YbNiO3 (P21/c): calculated and measured properties

### Volume
| source | value | notes |
|---|---|---|
| r2SCAN+U | 10.36 Å³/atom | calculated |
| expt. | 10.35 Å³/atom | diffraction |